Computed values

Within DFT-r2SCAN, chalcopyrite zinc silicon arsenide is found to have a lattice parameter along the a axis of 5.606 Å and a length of lattice vector c of 10.926 Å. When ZnSiAs2 (I-42d) is measured, a = 5.61, c = 10.88 Å (chalcopyrite, 298 K).

Within vdW-DF3-opt2, β-ruthenium tetraphosphide [No. 2] is found to have a lattice parameter along the a axis of 4.734 Å, a b-axis length of 7.172 Å, a length of lattice vector c of 7.557 Å, a unit cell angle ∠(b, c) of 111.10 degrees, an interaxial angle β of 90.38 degrees and a unit-cell parameter γ of 100.49 degrees. In the lab, it shows a = 4.713 Å (diffraction, on the paper's own axes).

Within HSE06 with spin-orbit coupling, monoclinic NaAsS2 [No. 14] (using the r²SCAN-relaxed structure) is found to have a calculated Eg^dir of 2.01 eV. In experiments on it, the band gap is 2.23 eV.

zinc-blende mercuric telluride was studied in DFT-PBEsol, where its rigidity modulus μ of the isotropic aggregate equals 14.2 GPa, its isotropic modulus of elasticity E equals 38.4 GPa, its isotropic Poisson ratio ν equals 0.348, its elastic constant C11 equals 52.6 GPa, its elastic constant C12 equals 36.8 GPa and its elastic constant C13 equals 36.8 GPa. Measurements on HgTe (F-43m) find a shear modulus of 14.6 GPa (290 K, Hill average from single-crystal stiffnesses), a Young's modulus of 39.4 GPa (290 K, Hill average from single-crystal stiffnesses), a Poisson's ratio of 0.35 (290 K, Hill average from single-crystal stiffnesses), a C11 of 54.8 GPa (zincblende, 290 K) and a C12 of 38.1 GPa (zincblende, 290 K).

Within rev-vdW-DF2, CaSiN2 [Pbca] is found to have an atomic volume of 12.1 Å³ per atom. As measured, CaSiN2 (Pbca) has a volume of 12.11 Å³/atom (150 K, diffraction).

V2GeC MAX phase was studied in revPBE, where its rigidity modulus μ of the isotropic aggregate equals 99.1 GPa, its isotropic modulus of elasticity E equals 250 GPa, its isotropic Poisson ratio ν equals 0.261, its elastic constant C11 equals 286 GPa, its elastic constant C12 equals 113 GPa and its elastic constant C13 equals 125 GPa.

tetragonal silver aluminium telluride [No. 122] was studied in DFT-r2SCAN, where its lattice parameter along the a axis equals 6.388 Å and its length of lattice vector c equals 12.082 Å. When it is measured, a = 6.309, c = 11.85 Å (chalcopyrite, 298 K).

hafnium tin carbide MAX phase was studied in OFR2, where its elastic constant C33 equals 266 GPa, its elastic constant C44 equals 104 GPa and its elastic constant C66 equals 93.3 GPa.

orthorhombic ZrLa2S5 [No. 62] was studied in RPBE, where its lattice parameter along the a axis equals 11.806 Å, its b-axis length equals 8.235 Å and its length of lattice vector c equals 7.545 Å. Measurements on ZrLa2S5 (Pnma) find a = 11.478, b = 8.201, c = 7.38 Å (100 K, diffraction, on the paper's own axes).

Within revPBE, UO2 [Fm-3m] is found to have a lattice parameter along the a axis of 5.450 Å. When it is measured, a = 5.468 Å (fluorite).

Within PBE+D3, Li2In2SiSe6 [Cc] is found to have an atomic volume of 24.5 Å³ per atom. Measurements on it find a volume of 25.07 Å³/atom (296 K, diffraction).

Dy3Ga5O12 [Ia-3d] was studied in DFT-PBEsol, where its lattice parameter along the a axis equals 12.253 Å. Experiment gives Dy3Ga5O12 (Ia-3d) a = 12.307 Å (garnet, 298 K).

Within DFT-PBE, tetragonal mercury(I) fluoride [No. 139] is found to have a lattice parameter along the a axis of 3.895 Å and a length of lattice vector c of 10.894 Å. As measured, it has a = 3.67, c = 10.9 Å (D3_1 type).

ferroelectric LiNbO3 [R3c] was studied in vdW-DF-cx, where its elastic constant C33 equals 232 GPa, its elastic constant C44 equals 60.9 GPa and its elastic constant C66 equals 70.6 GPa. When it is measured, the C33 is 245 GPa (single crystal), the C44 is 60 GPa (trigonal, 298 K) and the C66 is 75 GPa (single crystal).

trigonal Zn2CaN2 [No. 164] was studied in vdW-DF3-opt2, where its calculated E_gap equals 0.78 eV. Measurements on it find a band gap of 1.98 eV (trigonal, isostructural to CaMg2N2, ceramic, 10 K, photoluminescence).

Within revPBE+D3, monoclinic manganese tetraboride [No. 14] is found to have an atomic volume of 7.0 Å³ per atom. Measurements on MnB4 (C2/m) find a volume of 7.33 Å³/atom (diffraction).